Simulation summary

* InAl4P4N (space group R3m): GGA-PBEsol volume 19.2 Å³ per atom
* trigonal InGa2Al3Sb6 (space group P3m1): BEEF-vdW volume 31.7 Å³ per atom
* rhombohedral SrAgZnGa (space group R3m): GGA-PBEsol volume 23.1 Å³ per atom
* Mg3Cd3Se5Te (space group P3m1), -0.8% uniaxial strain along [0001]: DFT-LDA volume 27.6 Å³ per atom
* orthorhombic ordered Sc0.75Ga0.25N (space group Cmmm): GGA-PBEsol volume 10.8 Å³ per atom
* zinc-blende Si0.5Ge0.5, under 1.5 GPa pressure: r²SCAN volume 20.9 Å³ per atom
* Rb3AgO2 (space group Ibam): GGA-PBEsol volume 23.4 Å³ per atom [experiment: Rb3AgO2 (P212121): volume = 24.55 Å³/atom (diffraction)]
* Ba5In (space group P4/mmm), +2.4% biaxial strain in the (100) plane: HSE volume 60.7 Å³ per atom
* CuS2Cl (space group C2221): DFT-LDA volume 20.0 Å³ per atom
* orthorhombic ordered Sn0.5Ge0.25Si0.25 (space group Pmm2), -0.75% (001) biaxial strain: PET-OMat-S (machine-learned potential) volume 28.6 Å³ per atom
* trigonal ordered Ba0.5Ca0.5ZnSn (space group P-3m1): vdW-DF3-opt2 volume 26.9 Å³ per atom
* HfTiGe2Te2 (space group P4mm): HSE volume 20.1 Å³ per atom
* half-Heusler ScNiBi: GGA-PBEsol volume 19.5 Å³ per atom
* rhombohedral Ni3C, +2% [11-20] uniaxial strain: HSE volume 9.6 Å³ per atom
* cubic Cd4SeO3 (space group P-43m): PBEsol+D3 volume 18.2 Å³ per atom
* tetragonal RhPdNi2Ge2 (space group P4mm): HSE volume 13.0 Å³ per atom